crystal & space group & measured & functional & atomic volume [Å3/atom] \\
\hline
Ca$_{3}$Ga$_{4}$ & Immm & - & DFT (r2SCAN) & 24.7 \\
Hg$_{2}$Cd$_{2}$ZnTe$_{5}$ & I-4m2 & - & r²SCAN+rVV10 & 33.3 \\
MgTe$_{2}$O$_{5}$ & Pbcn & volume = 14.44 Å³/atom (295 K, diffraction) & DFT (r2SCAN) & 14.6 \\
Ba$_{2}$AlGe$_{2}$ & C2/m & - & DFT (r2SCAN) & 31.2 \\
Sr3As4 & Fdd2 & volume = 28.30 Å³/atom (diffraction) & r²SCAN+rVV10 & 28.3 \\
CdBeSe$_{2}$ & I-42d & - & DFT (r2SCAN) & 22.2 \\
Nb$_{12}$Ga$_{3}$Ge & Pmmm & - & DFT (r2SCAN) & 17.2 \\
Y$_{3}$Al$_{3}$Cr$_{2}$O$_{12}$ & Ia-3d & - & DFT (r2SCAN) & 11.2 \\
Tm$_{2}$Co$_{3}$Os & P6$_{3}$/mmc & - & revTPSS & 14.8 \\
Pd3AuGa4 & R3 & - & DFT (r2SCAN) & 15.2 \\
Sc$_{3}$Ni$_{2}$Ir & P-3m1 & - & r²SCAN+rVV10 & 15.8 \\
HfTiC & C2/m & - & DFT-PBEsol & 14.6 \\
CuMg$_{2}$InS$_{4}$ & I-42m & - & r²SCAN+rVV10 & 21.7 \\
Rb$_{3}$FeCl$_{5}$ & I422 & - & r²SCAN+U+rVV10 & 29.6 \\
MgNbN$_{2}$ & P6$_{3}$/mmc & - & DFT (r2SCAN) & 10.6 \\
GdHgSn2 & P4/mmm & - & DFT (r2SCAN) & 25.0 \\